Calculated properties

ordered Na₀.₅Li₀.₅ScTe₂ (space group #82) by LDA → calculated energy gap 1.86 eV
KTaAs₂ (space group #122), (001) biaxial strain, ε = -0.8% by mTASK → calculated energy gap 0.95 eV
trigonal silver dicyanamide (AgC₂N₃), applied [0001]–[112̄0] shear of +4.5% by HSE06 → calculated energy gap 4.43 eV
NbTi3C2N2 (space group I4/mmm) by HSE06 → calculated energy gap 0.00 eV
α-germanium selenide (space group #62), -0.5% uniaxial deformation along [010] by HSE06 → calculated energy gap 1.40 eV [expt.: unstrained GeSe (Pnma): band gap 1.0 eV (single crystal, optical absorption)]
Mg₂Co₃Ga (space group #166), (0001) biaxial strain, ε = +1% by PBEsol+DMFT → calculated energy gap 0.00 eV
anti-ReO3 copper nitride by CAM-B3LYP → calculated energy gap 3.69 eV [expt.: band gap 1.75 eV]
MgGa2SiN4 (space group I-42m), at 9 GPa by LDA → calculated energy gap 3.25 eV
magnesium germanium phosphide (space group #122) by HSE06 → calculated energy gap 2.13 eV [expt.: MgGeP2 (sphalerite, F-43m): band gap 2.0 eV]
Ca₂AuAs (space group #225) by WC → calculated energy gap 0.16 eV
ordered Cd₀.₅Zn₀.₅Te (space group #122) by GW (G₀W₀@HSE06) → calculated energy gap 2.15 eV
Ti2VSi2 (space group P4/mbm), -1% uniaxial strain along [110] by HISS → calculated energy gap 0.00 eV
Ti₆O (space group #162), (112̄0) biaxial strain, ε = +1% by HSE06 → calculated energy gap 0.00 eV
Li₃NbSe₂Te₂ (space group #35) by DD-r2SCANH → calculated energy gap 3.42 eV
PbBrI (space group #166), at a pressure of 1 GPa by HSE06+D3 → calculated energy gap 2.82 eV
SrAl4O7 (space group C2/c), +2% biaxial strain in the (001) plane, other dimensions held by r2SCAN → calculated energy gap 4.16 eV [expt.: SrAl4O7 (C2/c): optical gap 5.11 eV (powder, doped with 15% Dy3+, combustion synthesis, UV absorption)]
CuAu-I Ga₀.₅Al₀.₅As, (100) biaxial strain, ε = -1.5% by HSE06 → calculated energy gap 1.75 eV
L10 FePt (space group P4/mmm) by MS-PBEl → calculated energy gap 0.00 eV
AuNCO (space group #63) by HSEsol → calculated energy gap 2.08 eV
Si4CGe3 (space group Amm2), at 12 GPa by AM05 → calculated energy gap 0.00 eV
CaScCu₂Si₂ (space group #164), in the unit cell of CaScCu₂Ga₂ by r2SCAN → calculated energy gap 0.00 eV
black phosphorus (P) by r2SCAN+D4 (remark: doubtful: so small a gap may close between the k-points) → calculated energy gap 0.02 eV [expt.: band gap 0.3 eV (orthorhombic layered black phosphorus, electrical measurements)]
AlAu (space group #164), superlattice with a 4 + 4 repeat by HSE06 → calculated energy gap 0.00 eV [expt.: AlAu (monoclinic B31, P21/m): band gap 0 eV (metallic, no gap)]
cuprous aluminum tetrachloride (space group #5) by GW (G₀W₀@HSE06) → calculated energy gap 5.55 eV [expt.: CuAlCl4 (P-42c): optical gap 4.3 eV (powder, diffuse reflectance edge)]